DFT results

compound; space group; system; experimental value; functional; remark; result
ordered Sn0.1Si0.4Ge0.5; I-4, No. 82; -1.6% axial strain in the [001] direction; -; DFT-LDA; -; "harmonic mean of the directional hole effective masses 0.152 m0; E_strained − E_unstrained 1.857 meV/atom; applied uniaxial stress (σ > 0 for tension) -1.700 GPa"
InAlPAs; Pmm2, No. 25; -0.5% axial strain in the [001] direction; -; PET-OMAD-S (machine-learned potential); -; volume 24.0 A^3/atom
CdV2O6; C2/m, No. 12; -; -; SCAN; doubtful; harmonic mean of the directional hole effective masses 3.760 m0
ordered ZnS0.75Se0.25; P3m1, No. 156; -; -; PET-OMAD-S (machine-learned potential); -; heat of formation -0.78 eV atom⁻¹
PtBi; P6_3/mmc, No. 194; in the unit cell of MnBi; unstrained PtBi (B8_1, P63/mmc): band gap 0 eV (a metal, no gap); DFT-LDA; -; theoretical electronic band gap 0.00 eV
wurtzite HgS; -; -; HgS (F-43m): volume 25.05 Å³/atom (diffraction); PBEsol+U; -; volume 25.5 A^3/atom
Sc3AlN4; C2/m; -; -; HSE03; -; theoretical electronic band gap 1.13 eV
YLuSi2O7; C2, No. 5; -; -; DFT (PBEsol); -; heat of formation -3.37 eV atom⁻¹
Tl3PBr6; Fm-3m; -; -; vdW-DF-cx; -; theoretical minimum direct band gap 0.167 eV
rocksalt HfN; Fm-3m, No. 225; -; volume 11.53 Å³/atom (diffraction); DFT (r2SCAN); -; volume 11.6 A^3/atom
ZrWC2; R-3m, No. 166; -; -; DFT-LDA; -; min. optical phonon freq. at Γ (imag. as negative) 117.9 cm-1
AlBAs2; P-4m2, No. 115; -; -; PBE+D3(BJ); -; "Hill shear modulus 63.94 GPa; modulus of elasticity (Hill average) 155.5 GPa; elastic stiffness coefficient c11 182.4 GPa; elastic stiffness coefficient c12 21.62 GPa; elastic stiffness coefficient c13 57.97 GPa"